{"formula": "Y2ScAlO6", "sg": "P21/c", "xc": "r2SCAN", "remark": "without LO-TO splitting", "highest zone-center phonon frequency [cm-1]": 696}
{"formula": "Bi5Al3Cl12", "sg": "R-3c", "xc": "r2SCAN+rVV10", "remark": "without LO-TO splitting", "highest zone-center phonon frequency [cm-1]": 508}
{"formula": "Sr2NiZrO6", "sg": "Fm-3m", "xc": "r2SCAN+U", "remark": "has imaginary modes; without LO-TO splitting", "highest zone-center phonon frequency [cm-1]": 806}
{"formula": "orthorhombic Cs3Cu2Br5 (cesium copper bromide)", "sg": "Pnma", "xc": "r2SCAN+rVV10", "remark": "without LO-TO splitting", "highest zone-center phonon frequency [cm-1]": 238}
{"formula": "rhombohedral Pr3Mn2Sb3O14", "sg": "R-3m", "xc": "r2SCAN+U", "remark": "has imaginary modes; without LO-TO splitting", "highest zone-center phonon frequency [cm-1]": 749}
{"formula": "Ba3Gd4O9", "sg": "R32", "xc": "r2SCAN", "remark": "has imaginary modes; without LO-TO splitting", "highest zone-center phonon frequency [cm-1]": 644}
{"formula": "rhombohedral Ca3Si9B36C", "sg": "R3m", "xc": "r2SCAN", "remark": "without LO-TO splitting", "highest zone-center phonon frequency [cm-1]": 1060}
{"formula": "Rb2AgAsS4", "sg": "P-1", "xc": "r2SCAN+rVV10", "remark": "without LO-TO splitting", "highest zone-center phonon frequency [cm-1]": 427}
{"formula": "tetragonal La2Ag2Ti3O10 (lanthanum silver titanium oxide)", "sg": "I4/mmm", "xc": "r2SCAN", "remark": "without LO-TO splitting", "highest zone-center phonon frequency [cm-1]": 866}
{"formula": "tetragonal Ti5Se4 (titanium selenide)", "sg": "I4/m", "xc": "r2SCAN", "remark": "without LO-TO splitting", "highest zone-center phonon frequency [cm-1]": 311}
{"formula": "monoclinic Mn3OF5", "sg": "C2/m", "xc": "r2SCAN+U", "remark": "without LO-TO splitting", "highest zone-center phonon frequency [cm-1]": 625}
{"formula": "otavite (CdCO3)", "sg": "R-3c", "lab value": "highest zone-centre phonon = 1393 cm⁻¹ (powder, Raman at ambient conditions)", "xc": "r2SCAN", "remark": "without LO-TO splitting", "highest zone-center phonon frequency [cm-1]": 1404}
{"formula": "orthorhombic Pt3Ge2 (platinum germanide)", "sg": "Pnma", "xc": "r2SCAN", "remark": "without LO-TO splitting", "highest zone-center phonon frequency [cm-1]": 246}
{"formula": "triclinic C22H12MnO8", "sg": "P-1", "xc": "r2SCAN+rVV10", "remark": "without LO-TO splitting", "highest zone-center phonon frequency [cm-1]": 3205}
{"formula": "orthorhombic SrZn2Ti2O7 (strontium zinc titanium oxide)", "sg": "Imm2", "xc": "r2SCAN", "remark": "without LO-TO splitting", "highest zone-center phonon frequency [cm-1]": 746}
{"formula": "FeCO3", "sg": "C2/c", "xc": "r2SCAN+U", "remark": "without LO-TO splitting", "highest zone-center phonon frequency [cm-1]": 1409}
{"formula": "monoclinic InAl2P3 (indium aluminum phosphide)", "sg": "Cc", "xc": "r2SCAN", "remark": "without LO-TO splitting", "highest zone-center phonon frequency [cm-1]": 442}
{"formula": "EuCrTeO6", "sg": "P-31c", "xc": "PBEsol+U", "remark": "without LO-TO splitting", "highest zone-center phonon frequency [cm-1]": 715}
{"formula": "Sn(SCN)F", "sg": "Pnma", "xc": "r2SCAN+rVV10", "remark": "without LO-TO splitting", "highest zone-center phonon frequency [cm-1]": 2147}
{"formula": "FrNiCoF6", "sg": "Imma", "xc": "r2SCAN+U", "remark": "without LO-TO splitting", "highest zone-center phonon frequency [cm-1]": 559}
{"formula": "chalcopyrite BeGeAs2", "xc": "r2SCAN", "remark": "without LO-TO splitting", "highest zone-center phonon frequency [cm-1]": 543}
{"formula": "Sr2CaWO6", "sg": "P21/c", "lab value": "highest zone-centre phonon = 818 cm⁻¹ (powder, Raman)", "xc": "r2SCAN", "remark": "without LO-TO splitting", "highest zone-center phonon frequency [cm-1]": 817}
{"formula": "hexagonal La3HfSb5 (lanthanum hafnium antimonide)", "sg": "P63/mcm", "xc": "r2SCAN+rVV10", "remark": "without LO-TO splitting", "highest zone-center phonon frequency [cm-1]": 172}
{"formula": "monoclinic LaIn3S6 (lanthanum indium sulfide)", "sg": "P21/m", "xc": "r2SCAN", "remark": "without LO-TO splitting", "highest zone-center phonon frequency [cm-1]": 333}
{"formula": "tetragonal ordered CaMgGe0.5Si0.5", "sg": "P4mm", "xc": "r2SCAN", "remark": "without LO-TO splitting", "highest zone-center phonon frequency [cm-1]": 311}
{"formula": "monoclinic MgV2Se4 (magnesium vanadium selenide)", "sg": "C2/m", "xc": "r2SCAN", "remark": "without LO-TO splitting", "highest zone-center phonon frequency [cm-1]": 320}
{"formula": "rhombohedral Ba2CaB6O12", "sg": "R-3c", "xc": "r2SCAN", "remark": "without LO-TO splitting", "highest zone-center phonon frequency [cm-1]": 1539}
{"formula": "orthorhombic BaGa2O4 (barium gallium oxide)", "sg": "Cmc21", "xc": "r2SCAN", "remark": "without LO-TO splitting", "highest zone-center phonon frequency [cm-1]": 805}
{"formula": "cubic HgIr2S4 (mercury iridium sulfide)", "sg": "Fd-3m", "xc": "r2SCAN", "remark": "without LO-TO splitting", "highest zone-center phonon frequency [cm-1]": 418}
{"formula": "monoclinic LaPdAu11 intermetallic", "sg": "C2/m", "xc": "r2SCAN", "remark": "has imaginary modes; without LO-TO splitting", "highest zone-center phonon frequency [cm-1]": 207}
{"formula": "CrV2S6", "sg": "P2/c", "xc": "r2SCAN+rVV10", "remark": "without LO-TO splitting", "highest zone-center phonon frequency [cm-1]": 441}
{"formula": "Mg4Te3S", "sg": "Pmn21", "xc": "r2SCAN+rVV10", "remark": "without LO-TO splitting", "highest zone-center phonon frequency [cm-1]": 326}